Relaxed structures from a DFT study of P on Pb's site in PbS (Fm-3m)

They can include metastable forms and reference structures, such as a clean host or a free molecule. Learned potentials proposed many of the starting structures, and made any amorphous part.

A periodic cell (PPb26S27, charge +1), relaxed in r2SCAN+rVV10:
54
Lattice="8.9129 0 -8.9129 0 8.9129 -8.9129 8.9129 8.9129 0" pbc="T T T"
Pb 11.997 12.002 -17.771
P 9.26 9.205 -17.483
S 8.983 9.02 -15.329
Pb 5.97 8.929 -14.851
S 11.864 11.908 -14.879
S 14.822 14.844 -14.928
Pb 14.899 11.914 -14.811
Pb 8.976 12 -14.75
Pb 11.954 14.884 -14.795
Pb 12.025 8.947 -14.716
S 8.857 5.916 -11.978
S 5.854 8.904 -11.971
Pb 2.985 8.932 -11.867
Pb 8.951 8.892 -11.875
S 11.808 8.911 -11.894
Pb 5.976 11.889 -11.861
S 8.865 11.853 -11.921
S 14.812 11.851 -11.936
S 11.815 14.844 -11.923
Pb 5.993 5.955 -11.844
Pb 11.931 5.963 -11.837
Pb 11.939 11.913 -11.847
Pb 8.96 14.906 -11.788
S 8.715 8.678 -9.115
S 5.851 5.917 -8.974
S 5.912 11.848 -8.964
S 8.863 14.66 -8.967
S 8.944 2.393 -8.887
Pb 5.934 2.937 -8.871
Pb 2.972 5.936 -8.86
Pb 8.938 5.918 -8.898
S 11.789 5.974 -8.947
Pb 5.963 8.895 -8.887
Pb 11.953 8.935 -8.863
S 14.692 8.913 -8.94
Pb 8.954 11.921 -8.883
S 11.883 11.933 -8.931
Pb 6.045 14.903 -8.874
S 2.501 9.017 -8.846
S 5.93 2.955 -6.001
Pb 0.06 5.935 -5.952
S 2.934 5.944 -5.983
S 8.885 5.973 -6.04
S 5.936 8.911 -6.026
Pb 3.052 3.01 -5.872
Pb 5.998 5.959 -5.906
Pb 8.972 8.933 -5.883
S 11.893 8.932 -5.941
S 8.9 11.935 -5.948
S 8.893 8.916 -3.137
S 2.915 2.958 -2.99
S 5.887 5.931 -3.03
Pb 8.964 11.848 -2.99
Pb 6.069 8.92 -2.855

A periodic cell (PPb26S27, charge -1), relaxed in r2SCAN+rVV10:
54
Lattice="8.9129 0 -8.9129 0 8.9129 -8.9129 8.9129 8.9129 0" pbc="T T T"
Pb 11.556 9.047 -15.019
S 11.836 11.961 -14.939
S 14.779 14.824 -14.887
Pb 8.876 5.984 -14.769
Pb 14.848 11.849 -14.808
Pb 8.868 11.859 -14.743
S 8.733 8.909 -14.506
S 11.802 8.947 -12.019
S 11.826 14.855 -11.975
Pb 11.87 6.023 -11.943
S 5.835 8.907 -11.899
Pb 5.944 11.846 -11.88
Pb 11.887 11.881 -11.944
S 14.809 11.885 -11.884
S 8.864 5.944 -11.836
Pb 5.955 5.977 -11.836
Pb 8.926 8.892 -11.775
Pb 14.855 8.895 -11.822
S 8.873 11.95 -11.849
Pb 8.915 14.895 -11.766
S 3.047 9.118 -9.251
S 11.82 6.024 -9.009
Pb 11.935 8.95 -8.984
S 12.044 12.013 -9.007
S 5.887 5.937 -8.925
Pb 2.989 5.966 -8.932
S 14.775 8.932 -8.949
Pb 14.881 11.81 -8.892
S 6.054 11.892 -8.913
Pb 8.934 11.862 -8.851
S 8.903 14.58 -8.881
Pb 6.074 14.938 -8.866
S 9.243 2.298 -8.813
Pb 8.938 5.873 -8.803
S 8.818 8.572 -8.785
Pb 6.046 8.885 -8.823
P 1.01 9.191 -8.51
S 11.857 8.956 -6.124
S 2.884 5.96 -6.045
S 5.933 8.905 -5.971
Pb 2.944 3.008 -5.95
S 5.889 2.984 -5.949
S 8.836 5.882 -5.904
Pb 5.916 5.999 -5.89
Pb 11.862 6.005 -5.949
Pb 14.815 8.911 -5.904
S 8.859 11.911 -5.875
Pb 8.856 8.888 -5.833
S 2.927 3.039 -3.062
Pb 11.83 8.921 -3.147
S 5.886 5.914 -2.973
S 8.821 8.928 -2.96
Pb 8.912 11.764 -2.897
Pb 3.153 3.164 -0.043

A periodic cell (PPb26S27, charge -1), relaxed in r2SCAN+rVV10 with forces of up to 0.16 eV/Å left:
54
Lattice="8.9129 0 -8.9129 0 8.9129 -8.9129 8.9129 8.9129 0" pbc="T T T"
Pb 11.634 9.021 -15.028
S 11.861 11.954 -14.953
S 14.796 14.82 -14.936
Pb 8.905 5.984 -14.814
Pb 8.898 11.832 -14.812
S 8.699 8.903 -14.523
S 11.817 8.943 -12.054
Pb 11.89 11.871 -11.961
S 11.832 14.849 -11.984
S 8.862 5.921 -11.909
Pb 5.983 5.951 -11.874
S 5.833 8.899 -11.946
S 8.885 11.934 -11.89
S 14.823 11.876 -11.924
Pb 8.941 8.892 -11.8
Pb 8.937 14.901 -11.81
S 3.036 9.103 -9.264
S 5.878 5.92 -8.981
S 11.828 6.021 -9.02
Pb 11.944 8.942 -8.988
S 14.772 8.925 -8.995
S 6.05 11.88 -8.957
S 12.04 11.996 -9.008
S 9.222 2.289 -8.865
Pb 8.939 5.869 -8.852
Pb 2.999 5.95 -8.948
Pb 6.057 8.87 -8.868
Pb 14.886 11.802 -8.943
Pb 8.944 11.858 -8.907
S 8.908 14.578 -8.933
Pb 6.087 14.929 -8.904
S 8.807 8.562 -8.823
P 0.991 9.19 -8.515
S 2.897 5.967 -6.068
S 11.832 8.954 -6.149
S 5.916 2.989 -5.992
S 8.857 5.895 -5.959
Pb 11.888 5.994 -5.957
S 5.903 8.911 -6.021
Pb 11.873 11.909 -5.972
Pb 5.955 5.988 -5.934
Pb 8.873 8.889 -5.881
Pb 14.833 8.902 -5.937
Pb 5.955 11.843 -5.946
S 8.887 11.912 -5.916
Pb 11.829 8.917 -3.153
S 2.945 3.031 -3.068
Pb 5.954 2.936 -3.017
S 5.885 5.912 -3.03
Pb 2.976 6.01 -3.036
Pb 5.964 8.894 -2.954
S 8.827 8.918 -3.025
Pb 8.911 11.765 -2.962
Pb 3.149 3.154 -0.065

A periodic cell (PPb26S27, charge -1), relaxed in r2SCAN+rVV10 with forces of up to 0.10 eV/Å left:
54
Lattice="8.9129 0 -8.9129 0 8.9129 -8.9129 8.9129 8.9129 0" pbc="T T T"
P 17.045 17.259 -17.12
S 8.724 9.019 -15.133
S 11.873 11.884 -14.863
Pb 14.849 11.901 -14.862
S 14.788 14.837 -14.751
S 8.961 5.893 -11.966
S 8.96 11.839 -11.971
Pb 5.969 5.917 -11.852
Pb 8.967 8.849 -11.892
S 11.923 8.889 -11.901
Pb 5.976 11.912 -11.861
Pb 11.881 11.854 -11.898
Pb 8.95 14.82 -11.903
S 11.956 14.834 -11.907
S 5.968 8.941 -11.8
S 14.905 11.901 -11.834
Pb 11.798 17.8 -11.797
S 9.123 8.789 -9.113
S 9.191 14.46 -9.1
S 9.016 2.979 -8.973
Pb 8.983 5.854 -8.993
Pb 11.896 8.843 -8.968
Pb 8.956 11.781 -8.983
Pb 11.925 14.795 -8.971
Pb 6.072 3.029 -8.913
S 12.014 5.894 -8.902
S 6.061 5.995 -8.857
S 3.137 8.883 -8.904
Pb 5.947 8.903 -8.9
S 12.03 11.832 -8.921
S 6.037 11.991 -8.847
Pb 6.101 14.912 -8.837
S 15.051 9.072 -8.717
Pb 8.809 14.897 -6.171
Pb 8.901 3.008 -6.087
Pb 11.833 5.905 -5.987
S 8.9 5.951 -5.985
Pb 2.972 8.903 -6.031
S 8.887 11.949 -5.988
Pb 11.842 11.905 -5.998
S 5.905 2.982 -5.868
Pb 5.929 5.925 -5.943
S 2.961 5.952 -5.943
Pb 8.907 8.899 -5.936
S 11.813 8.925 -5.937
Pb 5.76 0.01 -5.75
S 5.845 8.921 -5.834
S 8.928 8.886 -3.128
S 3.025 2.95 -2.99
Pb 2.974 5.917 -3.013
Pb 6.03 8.911 -2.975
Pb 8.937 11.835 -2.966
S 5.999 5.971 -2.919
Pb 2.953 2.915 -0.04

A periodic cell (PPb63S64, charge +1), relaxed in r2SCAN+rVV10:
128
Lattice="-11.8838 0 11.8838 0 11.8838 11.8838 -11.8838 11.8838 0" pbc="T T T"
S -11.792 11.962 2.492
Pb -5.916 2.978 3.002
S -2.955 2.962 2.982
Pb -8.882 5.942 3.002
S -5.926 5.938 2.983
Pb -2.961 5.947 2.99
S -8.904 8.905 2.98
Pb -5.914 8.899 2.987
Pb -8.882 2.978 5.968
S -5.925 2.968 5.959
S -8.901 5.938 5.958
Pb -5.91 5.948 5.974
S -2.96 5.939 5.958
Pb -11.869 5.956 5.977
Pb -14.83 8.915 5.958
S -11.867 8.896 5.968
Pb -8.897 8.899 5.97
S -5.927 8.908 5.957
Pb -2.952 8.908 5.972
Pb -17.79 11.878 5.979
S -14.863 11.882 5.963
Pb -11.858 11.884 6.008
S -8.925 11.883 5.957
Pb -5.885 11.879 5.999
S -11.863 14.835 5.971
Pb -14.849 14.852 5.971
Pb -11.869 17.864 6.003
S -11.866 11.888 8.758
S -8.902 2.962 8.928
Pb -14.831 5.937 8.937
S -11.867 5.948 8.911
Pb -8.894 5.947 8.923
S -5.927 5.939 8.925
Pb -17.81 8.915 8.938
S -14.848 8.903 8.92
Pb -11.868 8.886 8.899
S -8.897 8.91 8.93
Pb -5.912 8.909 8.933
S -2.955 8.914 8.93
S -17.805 11.882 8.906
Pb -14.864 11.879 8.904
Pb -8.874 11.88 8.936
S -5.92 11.882 8.905
S -8.898 14.849 8.943
Pb -17.797 14.852 8.92
S -14.839 14.853 8.929
Pb -11.864 14.873 8.937
Pb -14.837 17.834 8.931
S -11.868 17.833 8.908
Pb -2.906 11.883 8.978
S -14.858 5.948 11.902
S -8.922 5.938 11.904
Pb -17.791 5.956 11.899
Pb -11.856 5.992 11.912
S -11.859 8.743 11.909
S -17.8 8.895 11.902
Pb -14.87 8.886 11.9
Pb -8.873 8.914 11.905
S -5.912 8.893 11.901
Pb -17.761 11.884 11.91
S -15.01 11.888 11.902
Pb -11.858 11.888 11.911
S -9.022 11.877 11.897
Pb -5.893 11.877 11.903
S -3.086 11.898 11.911
S -11.858 14.729 11.91
S -17.798 14.834 11.905
S -5.894 14.84 11.905
Pb -2.989 14.791 11.912
Pb -14.832 14.873 11.904
Pb -8.897 14.854 11.909
Pb -20.68 14.952 11.926
S -14.86 17.834 11.901
Pb -11.865 17.849 11.903
Pb -17.766 17.864 11.899
S -8.913 17.851 11.902
S -11.853 20.655 11.915
Pb -14.793 20.842 11.904
Pb -8.964 20.757 11.914
S -11.783 2.485 11.986
S -21.276 11.962 11.977
P -23.418 12.219 12.235
S -11.872 11.876 14.746
S -11.864 5.937 14.847
S -17.812 11.884 14.843
Pb -2.991 11.891 14.804
Pb -11.854 20.757 14.804
S -14.838 8.909 14.87
Pb -11.863 8.914 14.895
S -8.901 8.923 14.867
Pb -14.832 11.88 14.893
Pb -8.888 11.882 14.88
S -5.901 11.883 14.854
S -14.825 14.849 14.87
S -8.905 14.839 14.862
S -20.769 14.862 14.883
Pb -17.778 14.874 14.899
Pb -11.859 14.853 14.871
Pb -20.753 17.847 14.899
S -17.807 17.825 14.867
Pb -14.832 17.834 14.88
S -11.866 17.851 14.855
Pb -17.793 20.795 14.877
S -14.837 20.796 14.858
Pb -20.682 11.9 14.971
Pb -23.726 14.952 14.973
S -14.864 11.882 17.848
S -17.806 14.851 17.846
S -20.785 17.825 17.845
S -14.843 17.823 17.842
S -17.812 20.791 17.84
S -11.867 8.894 17.856
Pb -11.865 11.877 17.875
S -8.914 11.883 17.867
S -11.863 14.841 17.874
Pb -20.752 14.874 17.874
Pb -14.836 14.858 17.857
Pb -17.79 17.836 17.862
Pb -20.775 20.795 17.859
S -11.857 11.897 20.682
Pb -8.964 11.891 20.777
S -14.836 14.841 20.815
Pb -11.856 14.791 20.78
Pb -17.795 14.858 20.816
Pb -20.771 17.834 20.82
S -17.81 17.823 20.809
S -20.794 20.796 20.815
Pb -23.748 20.843 20.859

A periodic cell (PPb63S64, charge -1), relaxed in r2SCAN+rVV10:
128
Lattice="-11.8838 0 11.8838 0 11.8838 11.8838 -11.8838 11.8838 0" pbc="T T T"
S -8.95 8.922 2.914
Pb -5.933 2.971 2.962
S -2.954 2.962 2.967
S -5.945 5.948 2.951
Pb -2.97 5.933 2.967
Pb -8.92 5.976 2.956
Pb -11.904 8.948 2.963
Pb -11.883 14.787 3.013
S -12.065 11.834 3.34
S -5.931 2.977 5.922
Pb -11.881 5.938 5.949
S -8.913 5.95 5.911
S -2.976 5.936 5.938
Pb -5.938 5.952 5.925
Pb -14.849 8.916 5.943
S -5.953 8.914 5.918
Pb -8.928 8.962 5.882
S -8.952 11.899 5.892
Pb -14.844 14.835 5.939
Pb -8.907 14.823 5.923
S -11.874 14.855 5.938
S -11.889 8.868 5.957
S -14.909 11.88 5.975
Pb -11.905 11.858 6.05
Pb -11.884 17.83 5.956
S -8.88 2.992 8.874
Pb -14.831 5.923 8.919
S -11.877 5.942 8.92
S -5.936 5.942 8.894
Pb -8.908 5.954 8.859
Pb -17.824 8.928 8.908
S -14.851 8.896 8.91
Pb -11.877 8.882 8.91
S -8.902 8.915 8.877
Pb -5.929 8.925 8.89
S -2.96 8.907 8.917
S -17.836 11.885 8.874
Pb -14.849 11.874 8.923
Pb -8.906 11.882 8.869
S -5.946 11.883 8.867
Pb -17.798 14.839 8.877
Pb -11.867 14.841 8.927
S -14.828 14.857 8.912
S -8.891 14.86 8.895
Pb -14.833 17.83 8.908
S -11.877 17.822 8.911
S -11.909 11.876 9.065
S -20.752 12.005 11.572
Pb -8.714 3.131 11.843
S -8.948 11.89 11.825
Pb -8.941 20.764 11.847
S -11.554 2.431 11.914
Pb -11.856 5.95 11.893
Pb -17.786 5.954 11.874
S -14.857 5.951 11.881
S -8.918 5.981 11.852
S -11.878 8.707 11.891
S -17.824 8.902 11.868
Pb -14.859 8.874 11.889
Pb -8.868 8.945 11.854
S -5.926 8.896 11.864
Pb -17.707 11.909 11.902
S -14.881 11.888 11.896
Pb -11.843 11.879 11.909
Pb -5.871 11.877 11.868
S -3.025 11.89 11.894
Pb -2.938 14.739 11.881
S -17.703 14.848 11.866
S -11.794 14.752 11.893
Pb -8.902 14.826 11.865
S -5.791 14.847 11.867
Pb -14.793 14.871 11.888
S -14.857 17.837 11.881
Pb -17.75 17.872 11.874
Pb -11.867 17.873 11.889
S -8.905 17.853 11.853
S -11.861 20.678 11.892
Pb -14.762 20.862 11.888
P -22.809 12.268 12.268
Pb -21.129 12.011 14.628
S -8.921 8.893 14.823
Pb -5.939 8.918 14.847
Pb -17.867 8.961 14.832
S -17.79 11.897 14.812
Pb -8.922 11.886 14.821
S -5.974 11.888 14.825
S -20.776 14.869 14.832
S -8.891 14.865 14.817
S -17.825 17.832 14.835
S -11.885 5.912 14.857
Pb -8.915 5.962 14.859
S -14.872 8.894 14.858
Pb -11.895 8.913 14.888
Pb -14.863 11.875 14.879
S -11.872 11.866 14.851
Pb -17.801 14.828 14.863
Pb -11.87 14.83 14.871
S -14.831 14.854 14.86
Pb -14.843 17.824 14.865
S -11.887 17.807 14.868
S -14.872 20.779 14.851
Pb -14.865 23.758 14.859
S -8.924 11.891 17.691
Pb -14.851 8.92 17.831
S -11.89 8.884 17.828
Pb -8.921 8.911 17.8
Pb -17.857 11.883 17.791
S -14.892 11.879 17.834
Pb -11.906 11.865 17.839
Pb -5.939 11.882 17.813
Pb -14.842 14.832 17.833
S -11.87 14.844 17.846
S -17.814 14.852 17.808
Pb -8.906 14.864 17.792
S -20.798 17.833 17.798
Pb -17.817 17.828 17.817
S -14.86 17.819 17.825
S -17.832 20.787 17.808
S -11.874 11.882 20.707
Pb -8.938 11.881 20.654
Pb -14.788 11.866 20.838
Pb -11.85 14.725 20.812
Pb -17.8 14.837 20.776
S -14.833 14.836 20.803
Pb -20.788 17.825 20.772
S -17.821 17.824 20.777
S -20.794 20.787 20.764
Pb -23.758 20.854 20.86

A periodic cell (PPb26S27, charge -1), relaxed in r2SCAN+rVV10 with forces of up to 0.15 eV/Å left:
54
Lattice="8.9129 0 -8.9129 0 8.9129 -8.9129 8.9129 8.9129 0" pbc="T T T"
P 9.327 9.172 -16.83
S 11.827 11.93 -14.875
Pb 14.795 11.861 -14.873
S 14.808 14.834 -14.895
Pb 17.802 14.851 -14.861
S 8.589 9.102 -14.783
S 5.918 8.886 -11.985
Pb 5.968 5.949 -11.875
S 8.903 5.912 -11.928
S 11.847 8.897 -11.907
Pb 5.917 11.837 -11.899
Pb 11.9 11.834 -11.896
S 14.86 11.865 -11.911
S 11.866 14.808 -11.928
Pb 11.91 17.802 -11.921
Pb 8.981 8.859 -11.774
S 8.921 11.874 -11.775
Pb 8.938 14.932 -11.77
S 3.342 8.889 -9.119
S 5.973 5.909 -8.953
S 11.927 5.88 -8.959
Pb 3.023 5.966 -8.951
S 9.049 8.548 -9.008
Pb 11.985 8.876 -8.961
S 14.843 8.902 -8.991
Pb 3.042 11.821 -8.954
Pb 8.984 5.865 -8.921
Pb 6.064 8.88 -8.904
Pb 14.887 11.762 -8.937
S 5.986 11.919 -8.934
Pb 8.942 11.852 -8.905
S 11.959 11.899 -8.934
S 8.944 14.574 -8.903
Pb 6.03 14.896 -8.921
S 9.007 2.275 -8.598
Pb 2.816 9.005 -6.23
S 5.886 3.017 -5.962
S 2.893 5.947 -6.006
Pb 5.886 5.998 -5.972
S 8.857 6.015 -5.973
Pb 11.881 5.98 -5.969
S 5.823 8.928 -6.002
S 11.715 8.935 -5.979
Pb 14.697 8.902 -6.01
Pb 11.878 11.897 -5.976
Pb 8.865 8.925 -5.888
Pb 8.862 3.148 -5.775
S 8.861 11.994 -5.78
S 2.974 2.974 -2.991
S 5.94 5.902 -3.016
Pb 2.989 5.977 -2.996
Pb 5.984 8.887 -2.963
S 8.869 8.917 -3.048
Pb 8.9 11.799 -2.959

A periodic cell (PPb63S64, charge -1), relaxed in r2SCAN+rVV10:
128
Lattice="-11.8838 0 11.8838 0 11.8838 11.8838 -11.8838 11.8838 0" pbc="T T T"
Pb -5.932 5.937 0.003
P -11.486 12.283 0.963
S -8.959 8.928 2.94
S -2.998 2.991 3.006
S -5.97 5.95 2.972
Pb -8.925 5.971 2.964
Pb -3.02 5.956 2.971
S -12.189 11.991 3.016
Pb -11.917 15.01 3.17
S -2.99 5.944 5.947
S -8.933 5.951 5.942
Pb -5.961 5.955 5.945
Pb -14.863 8.931 5.947
S -11.902 8.913 5.947
S -5.964 8.917 5.933
Pb -8.935 8.967 5.908
S -14.897 11.886 5.938
Pb -5.978 11.883 5.91
S -5.961 2.979 5.953
Pb -11.893 5.953 5.984
Pb -2.995 8.929 5.95
S -8.961 11.902 5.975
Pb -14.895 14.84 5.971
Pb -8.906 14.827 5.967
Pb -11.894 17.879 6.016
Pb -11.864 11.91 6.064
S -11.901 14.851 6.068
S -8.915 2.959 8.938
Pb -14.844 5.927 8.938
S -11.885 5.948 8.915
Pb -8.916 5.936 8.917
S -5.944 5.937 8.909
Pb -17.815 8.916 8.915
S -14.852 8.898 8.918
Pb -11.875 8.871 8.912
S -8.912 8.898 8.898
Pb -5.943 8.921 8.915
S -2.966 8.91 8.926
S -17.79 11.88 8.86
Pb -14.837 11.871 8.929
S -11.873 11.883 8.883
Pb -8.89 11.871 8.906
S -5.936 11.878 8.882
Pb -17.825 14.839 8.921
Pb -5.937 14.831 8.928
S -14.851 14.854 8.945
S -8.91 14.85 8.938
Pb -14.859 17.829 8.931
S -11.886 17.832 8.914
Pb -8.902 17.824 8.923
Pb -2.929 11.871 8.974
Pb -11.879 14.865 8.977
Pb -11.876 20.861 9.003
S -20.423 11.832 11.704
S -14.846 5.941 11.89
S -8.91 5.915 11.883
Pb -11.874 5.957 11.911
S -11.879 8.723 11.894
Pb -20.808 8.946 11.868
S -17.814 8.875 11.878
Pb -14.857 8.887 11.892
Pb -8.88 8.919 11.874
S -5.937 8.891 11.876
Pb -17.714 11.859 11.863
S -14.707 11.878 11.857
Pb -11.854 11.874 11.933
S -8.911 11.87 11.882
Pb -5.93 11.868 11.872
S -3.069 11.883 11.883
Pb -2.955 14.726 11.914
Pb -20.766 14.788 11.897
S -17.833 14.849 11.892
Pb -14.844 14.835 11.905
Pb -8.892 14.822 11.9
S -5.914 14.838 11.9
Pb -17.812 17.831 11.886
S -14.853 17.819 11.889
S -8.897 17.807 11.88
Pb -11.876 17.878 11.901
S -11.875 20.694 11.906
Pb -14.789 20.86 11.898
S -11.872 14.746 11.975
S -11.857 2.441 12.222
Pb -21.014 12.007 14.537
S -11.913 5.974 14.85
S -8.939 8.899 14.847
Pb -5.972 8.917 14.847
Pb -17.875 8.965 14.844
S -17.874 11.903 14.813
S -11.956 11.888 14.828
Pb -8.951 11.887 14.836
S -6.081 11.89 14.845
Pb -3.115 11.887 14.823
Pb -11.919 20.763 14.828
Pb -8.91 5.963 14.851
S -14.886 8.918 14.866
Pb -11.911 8.944 14.9
Pb -14.893 11.88 14.852
Pb -17.843 14.825 14.863
Pb -11.902 14.82 14.863
S -20.812 14.86 14.88
S -14.868 14.855 14.878
S -8.948 14.862 14.88
Pb -5.977 14.858 14.858
S -17.854 17.835 14.857
Pb -14.884 17.824 14.863
S -11.916 17.849 14.865
S -14.885 20.793 14.862
S -11.904 8.905 17.844
Pb -8.921 8.922 17.824
S -14.902 11.885 17.818
S -8.942 11.889 17.792
Pb -5.963 11.881 17.822
Pb -14.879 14.839 17.848
S -17.841 14.852 17.842
Pb -8.925 14.853 17.834
S -20.815 17.833 17.827
Pb -17.834 17.831 17.833
S -14.872 17.826 17.834
S -17.841 20.789 17.821
Pb -11.893 11.875 17.896
S -11.902 14.847 17.982
S -11.876 11.884 20.745
Pb -8.909 11.876 20.785
Pb -11.891 14.737 20.833
S -14.85 14.838 20.817
S -17.824 17.818 20.793
S -20.796 20.785 20.782

A periodic cell (PPb26S27, charge -1), relaxed in r2SCAN+rVV10 with forces of up to 0.10 eV/Å left:
54
Lattice="8.9129 0 -8.9129 0 8.9129 -8.9129 8.9129 8.9129 0" pbc="T T T"
Pb 14.848 14.838 -17.81
Pb 11.795 8.919 -14.872
S 11.89 11.892 -14.891
Pb 17.782 14.813 -14.842
S 14.847 14.853 -14.8
S 8.94 8.901 -14.715
S 12.007 8.931 -12.001
S 12.003 14.847 -11.971
Pb 5.98 5.923 -11.876
S 6.036 8.947 -11.879
Pb 8.932 8.93 -11.902
Pb 5.982 11.928 -11.869
Pb 11.887 11.919 -11.911
S 14.918 11.909 -11.857
Pb 8.926 3.038 -11.779
S 8.98 6.016 -11.788
Pb 14.865 8.93 -11.818
S 8.993 12.013 -11.813
Pb 9 14.928 -11.75
P 9.622 17.274 -9.729
S 2.694 9.025 -9.117
S 11.854 11.953 -8.959
Pb 11.67 14.91 -9.044
Pb 11.752 3.023 -8.944
S 5.868 5.906 -8.889
Pb 8.843 5.867 -8.858
S 11.845 5.963 -8.947
Pb 5.945 8.865 -8.879
Pb 11.906 8.915 -8.943
S 14.703 8.897 -8.92
Pb 8.856 11.802 -8.88
Pb 14.879 11.847 -8.909
S 5.859 11.856 -8.889
S 8.87 2.998 -8.837
S 8.725 8.803 -8.743
S 8.735 14.484 -8.665
Pb 14.96 8.907 -6.062
Pb 8.887 2.929 -5.982
Pb 5.914 5.931 -5.964
Pb 11.85 5.917 -6.011
S 2.986 5.972 -5.98
Pb 8.867 8.863 -5.958
S 11.909 8.937 -6.034
Pb 5.942 11.867 -5.964
Pb 11.846 11.924 -6.001
S 5.939 2.969 -5.907
S 5.939 8.905 -5.91
S 8.939 5.916 -5.84
S 8.921 11.853 -5.821
Pb 3.165 0.023 -3.179
S 3.061 2.99 -3.017
Pb 2.981 5.936 -3.009
S 6.008 5.985 -2.935
S 9.128 9.088 -2.814

A periodic cell (PPb26S27, charge -1), relaxed in r2SCAN+rVV10:
54
Lattice="8.9129 0 -8.9129 0 8.9129 -8.9129 8.9129 8.9129 0" pbc="T T T"
S 8.743 8.877 -15.181
S 11.897 11.876 -14.883
S 14.849 14.865 -14.825
S 8.968 5.947 -11.971
S 8.95 11.896 -11.982
Pb 5.967 5.925 -11.884
Pb 8.991 8.923 -11.884
S 11.917 8.919 -11.919
Pb 11.891 11.896 -11.922
S 14.891 11.885 -11.871
S 11.941 14.868 -11.912
S 5.962 8.923 -11.822
S 9.066 3.204 -9.06
S 9.137 8.928 -9.135
Pb 8.959 5.94 -8.981
Pb 11.881 8.92 -8.995
Pb 8.956 11.906 -8.988
S 9.075 14.662 -9.022
Pb 11.878 14.849 -8.973
Pb 6.057 2.982 -8.904
S 6.033 5.945 -8.908
S 12.007 5.951 -8.93
S 3.13 8.928 -8.928
Pb 5.931 8.918 -8.923
S 6.016 11.933 -8.91
S 12.003 11.9 -8.943
Pb 6.037 14.86 -8.925
S 15.143 8.934 -8.741
P 8.345 0.031 -8.373
Pb 8.888 2.969 -6.083
Pb 8.879 14.834 -6.087
S 2.984 5.944 -5.955
Pb 5.944 5.909 -5.98
S 8.932 5.885 -5.988
Pb 11.853 5.916 -6.009
Pb 3.003 8.914 -6.032
S 11.825 8.91 -5.967
Pb 5.951 11.92 -5.978
S 8.933 11.869 -6.008
Pb 11.861 11.905 -5.997
S 5.936 2.964 -5.91
S 5.866 8.914 -5.867
Pb 8.917 8.916 -5.937
Pb 14.667 8.916 -5.76
S 8.92 8.919 -3.132
Pb 0.035 2.987 -2.985
S 3.022 2.968 -3.008
Pb 5.976 3.007 -2.97
Pb 2.976 5.938 -3.014
Pb 8.936 5.948 -2.991
S 5.993 5.958 -2.961
Pb 6.022 8.918 -3.01
Pb 11.796 8.92 -2.894
Pb 2.974 2.985 -0.058

A periodic cell (PPb26S27, charge +1), relaxed in HSE06:
54
Lattice="8.9129 0 -8.9129 0 8.9129 -8.9129 8.9129 8.9129 0" pbc="T T T"
Pb 11.996 11.997 -17.763
P 9.272 9.218 -17.471
S 8.993 9.032 -15.336
S 11.87 11.913 -14.874
S 14.82 14.846 -14.933
Pb 14.902 11.92 -14.805
Pb 11.958 14.882 -14.791
Pb 12.02 8.953 -14.725
Pb 8.985 11.996 -14.749
S 8.853 5.92 -11.986
S 5.85 8.902 -11.981
S 11.802 8.907 -11.898
S 14.807 11.847 -11.936
Pb 5.982 11.895 -11.855
S 8.862 11.856 -11.922
S 11.809 14.845 -11.923
Pb 5.994 5.952 -11.843
Pb 11.937 5.963 -11.834
Pb 8.945 8.883 -11.845
Pb 14.981 8.927 -11.769
Pb 11.944 11.919 -11.844
Pb 8.969 14.897 -11.789
S 8.719 8.677 -9.11
S 5.844 5.916 -8.977
S 11.785 5.97 -8.951
S 5.909 11.855 -8.97
S 8.863 14.622 -8.968
S 8.948 2.393 -8.883
Pb 2.975 5.924 -8.852
Pb 8.941 5.942 -8.896
Pb 5.989 8.886 -8.892
Pb 11.955 8.926 -8.874
S 14.657 8.918 -8.938
Pb 14.836 11.844 -8.859
Pb 8.953 11.927 -8.886
S 11.883 11.939 -8.934
Pb 6.046 14.897 -8.866
S 2.492 9.031 -8.838
S 5.924 2.957 -6.001
S 2.936 5.943 -5.981
S 8.88 5.973 -6.046
S 5.934 8.907 -6.027
Pb 5.956 0.024 -5.939
Pb 3.055 3.015 -5.869
Pb 0.069 5.922 -5.949
Pb 6.001 5.961 -5.899
Pb 8.962 8.923 -5.878
S 11.895 8.931 -5.936
S 8.897 11.938 -5.948
S 8.892 8.919 -3.175
Pb 2.985 0.025 -2.967
S 2.917 2.958 -2.995
S 5.889 5.938 -3.028
Pb 8.976 11.842 -3.001

A periodic cell (PPb26S27, charge -1), relaxed in HSE06:
54
Lattice="8.9129 0 -8.9129 0 8.9129 -8.9129 8.9129 8.9129 0" pbc="T T T"
Pb 11.542 9.041 -15.033
S 11.831 11.948 -14.936
S 14.789 14.823 -14.897
Pb 8.887 5.973 -14.762
Pb 5.907 8.919 -14.812
Pb 8.88 11.857 -14.751
Pb 14.856 11.854 -14.81
S 8.733 8.908 -14.496
S 11.807 8.948 -11.99
S 11.817 14.853 -11.961
S 8.849 5.941 -11.866
Pb 11.87 6.029 -11.921
S 5.826 8.907 -11.918
Pb 5.945 11.859 -11.886
Pb 11.889 11.877 -11.931
S 14.802 11.885 -11.893
S 8.861 11.957 -11.867
Pb 5.959 5.977 -11.839
Pb 8.935 8.888 -11.787
Pb 14.864 8.907 -11.829
Pb 8.919 14.895 -11.775
S 3.05 9.123 -9.236
S 11.825 6.013 -8.992
Pb 11.933 8.931 -8.953
S 14.727 8.935 -8.957
S 12.032 12.002 -8.99
Pb 3 5.933 -8.918
S 5.872 5.933 -8.937
Pb 14.834 11.805 -8.896
S 6.051 11.893 -8.921
Pb 8.908 11.89 -8.859
S 8.895 14.572 -8.889
Pb 6.074 14.931 -8.867
S 9.268 2.306 -8.827
Pb 8.941 5.922 -8.814
S 8.806 8.584 -8.783
Pb 6.064 8.872 -8.82
P 1.018 9.201 -8.503
S 11.876 8.95 -6.099
S 5.897 2.988 -5.959
S 2.878 5.956 -6.043
S 5.95 8.909 -5.979
Pb 2.956 3.013 -5.931
S 8.84 5.892 -5.904
Pb 5.933 6.002 -5.887
Pb 11.875 5.998 -5.929
S 8.865 11.904 -5.881
Pb 8.86 8.887 -5.843
S 2.923 3.042 -3.06
Pb 11.832 8.928 -3.113
S 5.875 5.922 -2.985
S 8.821 8.932 -2.996
Pb 8.923 11.744 -2.918
Pb 3.145 3.155 -0.029
